Calculated properties

Na4Al3Si3O12(O2) (P1) / r2SCAN / density 2.75 g/cm³ / energy above competing phases 64 meV/atom / cohesive energy 5.53 eV/atom
half-Heusler ZrPdSn / PBE / formation energy -0.79 eV per atom
CaIn2S4 (Fd-3m) / r2SCAN / density 3.80 g/cm³ / energy above competing phases 64 meV/atom / cohesive energy 3.86 eV/atom; vs lab value: density 4.1 g/cm³ (spinel)
PbMgF6 (R3) / r2SCAN+rVV10 / density 4.94 g/cm³ / energy above competing phases 107 meV/atom / cohesive energy 3.96 eV/atom
CaAgAuAl2 (P4/nmm) / r2SCAN / magnetic moment 0.00 μB per atom
scheelite SmVO4 / r2SCAN / density 5.90 g/cm³
Ca2Cu3O2Cl4 (I4/mmm) / r2SCAN+rVV10 / largest atomic moment 0.50 μB / magnetisation 0.00 T / lead of parallel spins over the best other order -83 meV per magnetic atom
Ag2ZrF8 (I422) / r2SCAN / density 4.79 g/cm³ / energy above competing phases 55 meV/atom / cohesive energy 4.19 eV/atom
ThB4 (P4/mbm) / PBEsol, harmonic / lowest optical phonon at Γ (negative if imaginary) by PBEsol 98 cm⁻¹ / highest phonon at Γ without the LO shift by PBEsol 1153 cm⁻¹ / lowest phonon among the waves that double the cell (negative if imaginary) by PBEsol 83 cm⁻¹ / most imaginary phonon (negative, or 0 if there is none) by PBEsol 0 cm⁻¹ / top of the phonon spectrum by PBEsol 1153 cm⁻¹ / mean phonon frequency by PBEsol 526 cm⁻¹
KNbO3 (Pm-3m) / PBE / formation energy -2.51 eV per atom; vs lab value: KNbO3 (orthorhombic perovskite, Amm2): formation enthalpy -1336 kJ/mol (powder, 298 K, oxide melt solution calorimetry with thermochemical cycle)
K3NbTe2S2 (Fmm2) / r2SCAN+rVV10 / density 3.24 g/cm³ / energy above competing phases 52 meV/atom / cohesive energy 3.78 eV/atom
Ba2InTaO6 (P4/mmm) / r2SCAN+rVV10 / volume 14.3 Å³ per atom
RbSrTaO4 (P4/nmm) / HSE06 / formation energy -2.79 eV per atom
Fe4V3O13 (R3m) / r2SCAN+U / largest atomic moment 3.77 μB / magnetisation 0.04 T
Fe3B (Cmcm) / r2SCAN / largest atomic moment 2.73 μB / magnetisation 2.13 T / size of the spin polarisation at Fermi level 15 % / lead of parallel spins over the best other order 131 meV per magnetic atom; vs lab value: Fe3B (tetragonal, I-4): saturation magnetisation 1.62 T (298 K)
Cu3Sn (P63/mmc) / r2SCAN / shear modulus 44 GPa / Young's modulus 119 GPa; vs lab value: Cu3Sn (Pmmn): shear modulus 46.7 GPa (ultrasonic pulse-echo); Cu3Sn (phase not stated): Young's modulus 134 GPa